First-principles data

[r2SCAN+rVV10] BaAgCuAlSe4 (I-4): enthalpy of formation = -1.00 eV/atom
[optB86b-vdW] germanium diselenide (P3̄m1): enthalpy of formation = -0.14 eV/atom; vs experiment: GeSe2 (P21/c): formation enthalpy -102 kJ/mol (by combustion calorimetry in fluorine)
[r2SCAN+rVV10] perovskite BaZrS3 (Pnma): enthalpy of formation = -2.16 eV/atom
[HSE06 hybrid DFT] GaPtTiLi (I4̄m2): enthalpy of formation = -0.61 eV/atom
[r2SCAN+U] W₃Si₂O₁₃ (P31m): enthalpy of formation = -2.48 eV/atom
[r2SCAN+rVV10] AuCsP (Cmce): enthalpy of formation = -0.59 eV/atom
[r2SCAN meta-GGA] IrPO₄ (Imma): enthalpy of formation = -1.57 eV/atom
[HSE06 hybrid DFT] beryllium diphosphide (P2₁): enthalpy of formation = -0.36 eV/atom
[r2SCAN meta-GGA] Al₄RhMg (Pmma): enthalpy of formation = -0.46 eV/atom
[HSE06 hybrid DFT] Mg₂Sr₄B₃C₉O₁₅N₉ (R3): enthalpy of formation = -1.61 eV/atom
[r2SCAN+D4] Bi₆PoTe₂ (P3̄m1): enthalpy of formation = -0.12 eV/atom
[HSEsol] BN (P-6m2): enthalpy of formation = -1.40 eV/atom; vs experiment: BN (hexagonal, P63/mmc): formation enthalpy -254.4 kJ/mol (298 K)